Simulation summary

When Ir1 O6 Si1 Sr1 (P312, #149) is calculated with DFT-r2SCAN, the gap slope with pressure is -3.5 meV/GPa, the calculated gap slope with log volume is 0.40 eV, the calculated least direct gap slope with log volume is 0.40 eV, the log moment slope with log volume is 0.03 and the hydrostatic bulk modulus is 115 GPa.

We ran r2SCAN+rVV10 on C14H20N2O (P-1, #2) and found that its gap slope with pressure is -39.4 meV/GPa, its calculated gap slope with log volume is 0.48 eV, its calculated least direct gap slope with log volume is 0.23 eV and its hydrostatic bulk modulus is 12.1 GPa.

We ran r2SCAN+U on O5 P1 W1 (Pna2_1, #33) and found that its gap slope with pressure is 1.0 meV/GPa, its calculated gap slope with log volume is -0.07 eV, its calculated least direct gap slope with log volume is -0.25 eV, its log moment slope with log volume is 0.15 and its hydrostatic bulk modulus is 67.7 GPa.

When rock-salt ScN (Fm-3m) is calculated with DFT-r2SCAN, the gap slope with pressure is -8.5 meV/GPa, the calculated gap slope with log volume is 1.81 eV, the calculated least direct gap slope with log volume is 1.86 eV and the hydrostatic bulk modulus is 213 GPa. In the lab, ScN (Fm-3m) shows a bulk modulus of 221 GPa (powder, synchrotron XRD in a diamond anvil cell to 53.9 GPa).

We ran r2SCAN+rVV10 on Se4 Sn1 Sr2 (P2_1/m, #11) and found that its gap slope with pressure is -23.1 meV/GPa, its calculated gap slope with log volume is 0.75 eV, its calculated least direct gap slope with log volume is 0.75 eV and its hydrostatic bulk modulus is 32.3 GPa.

When Ca1 S3 Sn1 (Pnma, #62) is calculated with DFT-r2SCAN, the gap slope with pressure is -51.0 meV/GPa, the calculated gap slope with log volume is 2.69 eV, the calculated least direct gap slope with log volume is 0.19 eV and the hydrostatic bulk modulus is 52.7 GPa.

When Ba2 Cu3 Lu1 O6 (P4/mmm, #123) is calculated with DFT-r2SCAN, the gap slope with pressure is 54.4 meV/GPa, the calculated gap slope with log volume is -5.22 eV, the calculated least direct gap slope with log volume is -6.65 eV, the log moment slope with log volume is 0.03 and the hydrostatic bulk modulus is 96.0 GPa.

When Mn3 O8 Zn2 (C2/m, #12) is calculated with r2SCAN+U, the gap slope with pressure is 21.1 meV/GPa, the calculated gap slope with log volume is -3.41 eV, the calculated least direct gap slope with log volume is -3.37 eV, the log moment slope with log volume is 0.44 and the hydrostatic bulk modulus is 161 GPa.

When Mn2GeO4 (Imma) is calculated with r2SCAN+U, the gap slope with pressure is -7.8 meV/GPa, the calculated gap slope with log volume is 1.23 eV, the calculated least direct gap slope with log volume is 1.07 eV, the log moment slope with log volume is 0.10 and the hydrostatic bulk modulus is 157 GPa. Experiment gives Mn2GeO4 (olivine, Pnma) a bulk modulus of 123 GPa (powder, 300 K, high-pressure synchrotron x-ray diffraction).

We ran DFT-r2SCAN on K2 O19 Si8 Zn2 (C2, #5) and found that its gap slope with pressure is 50.0 meV/GPa, its calculated gap slope with log volume is -2.28 eV, its calculated least direct gap slope with log volume is -3.09 eV and its hydrostatic bulk modulus is 45.6 GPa.

When O4 W1 Zn1 (P2_1/c, #14) is calculated with DFT-r2SCAN, the gap slope with pressure is -24.0 meV/GPa, the calculated gap slope with log volume is 4.37 eV, the calculated least direct gap slope with log volume is 4.37 eV and the hydrostatic bulk modulus is 182 GPa. In the lab, O4 W1 Zn1 (wolframite, P2/c) shows a bulk modulus of 145 GPa.

When Al1 Ca1 N3 Si1 (P2_1, #4) is calculated with DFT-r2SCAN, the gap slope with pressure is 2.4 meV/GPa, the calculated gap slope with log volume is -0.44 eV, the calculated least direct gap slope with log volume is -0.45 eV and the hydrostatic bulk modulus is 182 GPa.